[PET-OMat-S+D3(BJ) (machine-learned potential)] beta-Si3N4 (space group P63/m), Al substituting for Si, 1 in 12: substitution energy = 1.1 eV
[LDA] Sn2GeSeTe2(11-20) (space group P3m1), thickness t = 8.5 Å: CBM depth below vacuum = 4.1 eV
[GGA-PBE] HfZr4C2N3 (space group Cm), neutral V_{Zr} defect (site 2 of 4), supercell size: 30 atoms: average outward displacement of the defect's nearest neighbors = 0.139 Å, maximum atomic displacement in the host lattice = 0.143 Å
[r²SCAN] KO3Cl phase II (space group R3m), (11-20) surface, 11.4 Å film: calculated band gap E_g = 5.8 eV [expt.: bulk KO3Cl (P21/m): band gap = 8.0 eV (reflection and photoemission yield spectra)]